Simulation summary

formula & symmetry & case & method & remark & E$_{f}$ [eV atom⁻¹] & lab value \\
\hline
HfTiGeSi$_{3}$ & #5 & - & r²SCAN+D3(BJ)-ATM & - & -0.48 & - \\
K$_{2}$Pt$_{4}$Se$_{3}$S$_{3}$ & #8 & - & DFT (PBE) & - & -0.66 & - \\
BaMg$_{2}$Pb$_{2}$ & #129 & - & DFT (PBEsol) & - & -0.43 & - \\
BaZnOSe & Pm & - & DFT (PBE) & - & -1.66 & - \\
ThRh2Si2 & I4/mmm & - & DFT (PBEsol) & - & -1.14 & - \\
monoclinic Y3ScHfZrO10 & Cm & - & SevenNet-0 (machine-learned potential) & - & -3.54 & - \\
GaNbS2Se2 & Pm & - & PBE+D3(BJ) & - & -0.67 & - \\
Ta$_{3}$In$_{5}$ & #229 & - & DFT (r2SCAN) & doubtful: it includes the strain energy of another functional's geometry & 0.46 & - \\
Ti$_{3}$ZrCrN$_{5}$ & #8 & - & LAK & doubtful: it includes the strain energy of another functional's geometry & -1.52 & - \\
Al$_{6}$N$_{3}$AsP$_{2}$ & #157 & - & DFT (LDA) & - & -0.80 & - \\
Sc4Pd3PtSb4 & P-43m & - & DFT (PBEsol) & - & -1.10 & - \\
Cd$_{3}$TeSe$_{2}$ & #36 & - & DFT (r2SCAN) & - & -0.68 & - \\
In$_{3}$P$_{2}$As & #20 & - & PET-MAD-S 1.6 (machine-learned potential) & - & -0.38 & - \\
Ag$_{3}$AuCd$_{4}$Sb$_{4}$ & #215 & - & PET-OMAD-S (machine-learned potential) & - & -0.01 & - \\
TaNbVC2N & Pm & - & DFT (PBE) & doubtful: it includes the strain energy of another functional's geometry & -0.36 & - \\
BiSbS3 & R3m & sheet, 1 layer & PBE+D3(BJ) & - & -0.34 & - \\
ZnCdSe$_{2}$O$_{6}$ & #14 & - & PBE+D3 & doubtful: it includes the strain energy of another functional's geometry & -1.07 & - \\
InGa$_{2}$Sb$_{3}$ & #119 & - & DFT (r2SCAN) & - & -0.22 & - \\
HfZrN2 & P-6m2 & - & PET-OMAD-S (machine-learned potential) & - & -1.93 & - \\
Mo$_{4}$AlCrN$_{6}$ & #146 & - & DFT (PBE) & doubtful: it includes the strain energy of another functional's geometry & -0.44 & - \\
Bi$_{2}$Sb$_{2}$S$_{3}$Se$_{3}$ & #8 & - & PET-OMAD-S+D3(BJ) (machine-learned potential) & - & -0.35 & - \\
fergusonite yttrium niobate & #15 & - & DFT (PBEsol) & - & -3.28 & - \\
InAlO$_{3}$ & #155 & - & MS2 & doubtful: it includes the strain energy of another functional's geometry & -2.28 & - \\
CsCrF$_{4}$ & #189 & - & DFT (PBE) & doubtful: it includes the strain energy of another functional's geometry & -3.00 & - \\
Fe$_{4}$Co$_{6}$MnNi$_{5}$ & #69 & - & PET-OMat-S (machine-learned potential) & - & -0.01 & - \\
TiMoSi$_{2}$ & #31 & - & DFT (PBEsol) & - & -0.59 & - \\
GeBi2Te4 & R3m & - & DFT (r2SCAN) & doubtful: it includes the strain energy of another functional's geometry & -0.17 & GeBi2Te4 (R-3m): formation enthalpy = -149.8 kJ/mol (powder, 298 K, EMF of concentration cells) \\
WMoS$_{4}$ & #6 & nanosheet, 1 layer & PET-OMat-S (machine-learned potential) & doubtful: it includes the strain energy of another functional's geometry & -0.86 & - \\
TiTaGe2 & Amm2 & - & DFT (PBEsol) & - & -0.36 & - \\
CdGeI$_{4}$ & #6 & nanosheet, 1 layer & DFT (LDA) & doubtful: it includes the strain energy of another functional's geometry & -0.72 & - \\
TaNb$_{5}$C$_{2}$N$_{4}$ & #8 & - & DFT (PBE) & - & -0.89 & - \\
ordered In$_{0.25}$Ga$_{0.25}$Al$_{0.5}$N & Cm & - & PBE+D3(BJ) & doubtful: it includes the strain energy of another functional's geometry & -0.82 & - \\